First-principles data

Al5Cu [Pmmm, #47] by GGA-PBEsol -> bulk resistivity at room temperature 4.8 μΩ·cm
moganite (SiO2), (010) plane strained biaxially by +1% by r²SCAN -> largest O–ligand distance in the first coordination shell 1.621 Å, lattice strain perpendicular to the (010) planes 0.066 %
AsFCl2 [Cm, #8], under an applied pressure of 3 GPa by rVV10 -> volume 21.3 Å³ per atom
Mo2Nb2CN3 [Pm, #6] by r²SCAN -> bulk resistivity at room temperature 20.1 μΩ·cm
RuNbWTa [F-43m, #216] by GGA-PBEsol (remark: without LO-TO splitting) -> highest phonon wavenumber at q = 0 (without LO–TO splitting) 247 1/cm
Ti3TaIr2 [Cmmm] by r²SCAN -> volume 15.4 Å³ per atom
Nb3ZrC3 [R3m, #160], under an applied pressure of 1.5 GPa by r²SCAN -> minimum optical phonon frequency ω_min at the Γ point (imaginary modes negative) 63.18 1/cm
ZnCd3S3Se [Pm, #6] by HSE06 -> volume 24.8 Å³ per atom
rhombohedral WS2, under an applied pressure of 1 GPa by r2SCAN+D3(BJ) (remark: without LO-TO splitting) -> highest phonon wavenumber at q = 0 (without LO–TO splitting) 440 1/cm; vs observed: WS2 (P63/mmc): highest zone-centre phonon 438 cm⁻¹ (at 300 K, by infrared reflectance, on a pressed pellet)
ZrMnF6 [R-3, #148], keeping the MnVF6 lattice by HSE06 -> calculated bandgap energy 5.27 eV
AuNi4Yb [F-43m, #216] by GGA-PBEsol (remark: doubtful) -> net spin moment 0.16 Bohr magnetons per atom
WV3N4 [Pmm2] by r²SCAN -> volume 8.9 Å³ per atom
Al4In4SbAs7 [R3m, #160] by HISS+SOC -> electron band mass 0.09 m_e
LuKO2 [P63/mmc, #194] by PBE0 -> calculated smallest direct gap 6.068 eV, polycrystalline shear modulus in the Voigt-Reuss-Hill approximation 55.57 GPa, Hill-averaged Young's modulus 138.8 GPa, C11 216.5 GPa, C12 57.83 GPa, C13 32.07 GPa
chalcopyrite GaAgSe2, uniaxially strained by +2.4% along [110] by r²SCAN -> E_strained − E_unstrained 2.275 meV/atom, applied uniaxial stress (σ > 0 for tension) 1.212 GPa
RuAl2 [Fddd], +1.5% uniaxial strain along [010] by HISS -> calculated bandgap energy 0.76 eV; vs observed: unstrained RuAl2 (Fddd): band gap 0.3 eV (polycrystal, 95% dense, Arrhenius fit of resistivity above 500 K)